Simulation summary

MEAM (force field) run on Mn5Fe3 in I4/mmm finished: G_Hill = 45.26 GPa, Young's modulus (Voigt–Reuss–Hill average) = 123.4 GPa, second-order elastic constant C11 = 227.2 GPa, second-order elastic constant C12 = 90.52 GPa, second-order elastic constant C13 = 133.2 GPa, second-order elastic constant C33 = 182.0 GPa
SevenNet-l3i5 (machine-learned potential) run on V6FePd in Pm-3 finished: G_Hill = 55.39 GPa, Young's modulus (Voigt–Reuss–Hill average) = 151.8 GPa, second-order elastic constant C11 = 259.3 GPa, second-order elastic constant C12 = 162.1 GPa, second-order elastic constant C44 = 60.42 GPa, ν_H = 0.370
r2SCAN+rVV10 run on spinel magnesium chromite, 5 GPa finished: G_Hill = 79.60 GPa, Young's modulus (Voigt–Reuss–Hill average) = 213.2 GPa, second-order elastic constant C11 = 288.7 GPa, second-order elastic constant C12 = 187.3 GPa, second-order elastic constant C44 = 107.7 GPa, highest spin moment of any atom = 2.884 Bohr magnetons; vs measured: MgCr2O4 (spinel, Fd-3m) at ambient pressure: ordered moment 2.2 μB (for Cr)
PET-OMat-S (machine-learned potential) run on In2GaAs3 in P3m1, No. 156 finished: G_Hill = 27.47 GPa, Young's modulus (Voigt–Reuss–Hill average) = 69.97 GPa, second-order elastic constant C11 = 92.26 GPa, second-order elastic constant C12 = 33.41 GPa, second-order elastic constant C13 = 27.74 GPa, second-order elastic constant C33 = 101.5 GPa